formula & symmetry & case & theory & result & measured \\
\hline
Hf3InB & Pm-3m & - & PBEsol & phonon contribution to the resistivity at room temperature along the best-conducting axis 45.88 μΩ cm; electrical resistivity anisotropy ratio (max/min) 1.00; electron-phonon resistivity at 77 K in the Ziman approximation 9.43 μΩ cm; relative temperature coefficient of the electron-phonon resistivity, d(ln ρ)/dT, at room temperature 0.36 % per K; electron momentum relaxation time at room temperature (Drude model) 8.3 fs; ħω_p (PBEsol) 3.58 eV & - \\
strontium beryllium silicide SrBeSi$_2$ & Cmcm & - & vdW-DF-cx & volume per atom 18.2 Å³ per atom & - \\
Sr-Ni-Au compound Sr$_4$NiAu & Pmc2$_1$ & wavelength: 633, thickness: 10 & PBEsol & CIE a* 3; b* color value (+ yellow, − blue) -1; C* 3; solar absorptance of a flat surface 40 %; daylight transmittance at a film thickness of 10 nm 44 %; width of the spectral range with hyperbolic behavior 0.00 eV & - \\
lanthanum magnesium silicide LaMg$_2$Si$_2$ & P4/mmm & - & PBEsol & resistivity ρ at 300 K 18.8 μΩ cm & - \\
L21 Cu$_2$ZnAl & - & - & PBEsol & ω$_{log}$ 13.1 meV; λ⟨ω²⟩ 101 meV² & - \\
bismuth chloride BiCl$_3$ & Immm & - & r2SCAN+D4 & conduction-band effective mass 0.24 m₀ & - \\
LiNbOCl4 & C2 & - & r2SCAN+D4 & density 2.85 g cm⁻³; E$_{compound}$ − E$_{competing}$ phases 35 meV/atom & - \\
niobium oxide NbO$_2$ & P2$_1$/c & - & r2SCAN+rVV10 & volume per atom 11.6 Å³ per atom & NbO2 (I41/a): volume 11.69 Å³/atom (diffraction) \\